Simulation summary

We ran r²SCAN on Y$_{3}$RuO$_{7}$ (#38) and found that its m$_{h}$* (∥ c) is 2.0 m0, its hole effective mass along the b axis is 11 m0 and its a-axis hole effective mass is 36 m0.

When CaSO$_{4}$ (calcium sulfate) (#31) is calculated with r²SCAN, the electron effective mass is 0.52 m0.

When Zr$_{6}$MnRu$_{5}$ (#71) is calculated with r²SCAN, the CIE 1976 lightness is 78, the CIELAB a* (+ red, − green) is 0.00, the CIELAB b* is 2 and the C*$_{ab}$ is 2.

We ran HSE on cubic antiperovskite Sr3SiO (Pm-3m) and found that its theoretical band gap E$_{g}$ is 0.25 eV. Measurements on Sr3SiO (Pnma) find a band gap of 0.84 eV (powder, diffuse reflectance).